Calculations on ordered Hf0.5Ti0.5TaNbC3 (space group P3m1, no. 156) (-1.2% strain applied along the [0001] axis) with DFT-LDA yield a cell volume per atom of 10.7 Å³ per atom. With GGA-PBE, we obtain for cubic HfO2 a cell volume per atom of 11.0 Å³ per atom. As measured, it has a volume of 11.15 Å³/atom (diffraction). Calculations on BaPtSi3 (space group I4mm) (-1.5% uniaxial strain along [001]) with PET-MAD-S 1.6 (machine-learned potential) yield a cell volume per atom of 19.6 Å³ per atom. Calculations on Ga2B2N3As (space group Pmm2, no. 25) (1 GPa) with rVV10 yield a cell volume per atom of 14.3 Å³ per atom. Calculations on GeSn2N4 (space group Pm, no. 6) (2 GPa) with PET-OMAD-S (machine-learned potential) yield a cell volume per atom of 14.5 Å³ per atom. Calculations on CuBiH4 (space group Cmmm, no. 65) with rev-vdW-DF2 yield a cell volume per atom of 11.4 Å³ per atom. Calculations on LiNb2AgO6 (space group R32, no. 155) (+2% strain applied along the [0001] axis) with PET-OMat-S (machine-learned potential) yield a cell volume per atom of 12.0 Å³ per atom. With GGA-PBEsol, we obtain for NaSbSe2 (space group R-3m, no. 166) a cell volume per atom of 25.3 Å³ per atom.